Crystal & Space group & System & Method & Remark & Volume [Å³ per atom] & measured \\
\hline
indium gallium zinc oxide & R3m & (0001) biaxial strain, ε = -0.75% & DFT-r2SCAN & - & 11.6 & - \\
Ge4 S1 Se3 & Imma & - & SevenNet-l3i5 (machine-learned potential) & - & 23.0 & - \\
tungsten(IV) sulfide & P6$_3$/mmc & at a pressure of 3 GPa & rev-vdW-DF2 & - & 17.1 & WS2 (P63/mmc) at ambient pressure: volume 17.68 Å³/atom (diffraction) \\
Mn1 Rh1 & Pm-3m & - & SCAN & - & 13.6 & volume 14.20 Å³/atom (diffraction) \\
Mo2 S1 Se3 & Pmn2$_1$ & - & rev-vdW-DF2 & - & 19.9 & - \\
Al1 In3 N4 & Cm & - & GFN1-xTB (tight binding) & - & 16.1 & - \\
SnPb2S3 & I4/mmm & +1.5% uniaxial strain along [001] & DFT-PBE & - & 26.8 & - \\
Pd1 Pt1 & Imm2 & - & MACE-MPA-0 (machine-learned potential) & - & 15.5 & - \\
Zr2VCN2 & P3m1 & - & PET-OMAD-S (machine-learned potential) & - & 10.9 & - \\
quartz (silicon(IV) oxide) & P3$_1$21 & - & AM05+U & - & 13.3 & volume 12.56 Å³/atom (diffraction) \\
Co3 Fe1 & Pm-3m & - & DFT (LDA) & doubtful & 10.0 & - \\
Bi1 Hf2 K1 O6 & Fm-3m & - & DFT-PBEsol & - & 13.6 & - \\
SnSi7 & P-43m & - & DFT (LDA) & - & 21.2 & - \\
otavite (CdCO3) & R-3c & - & DFT-r2SCAN & - & 11.5 & volume 11.39 Å³/atom (diffraction) \\
Hf1 O4 Zr1 & Cmmm & - & PET-MAD-S 1.6 (machine-learned potential) & - & 12.7 & - \\
Hf1 Ir4 Sc1 & F-43m & - & PET-OMat-S (machine-learned potential) & - & 16.9 & - \\
Bi1 Sr2 & I4/mmm & - & PBE+D4 & - & 38.8 & volume 36.98 Å³/atom (diffraction) \\
AlBNAs & R3m & - & PET-MAD-S 1.6 (machine-learned potential) & - & 12.8 & - \\
Hf1 N2 Ru1 & P4/mmm & - & DFT-PBEsol & - & 10.5 & - \\
Al1 B2 N3 & Cmcm & - & rev-vdW-DF2 & - & 9.4 & - \\
C15 RbBi$_2$ & - & - & DFT (LDA) & - & 35.3 & - \\
Hf2 N4 Ti1 Zr1 & Cm & (001) biaxial strain, ε = -1.6% & PET-OMat-S (machine-learned potential) & - & 11.1 & - \\
As2 Na1 Sn2 & R-3m & - & PW91 & - & 27.2 & volume 25.55 Å³/atom (diffraction) \\
2H-SnS2 & P-3m1 & - & PET-OMat-S+D3(BJ) (machine-learned potential) & - & 22.6 & - \\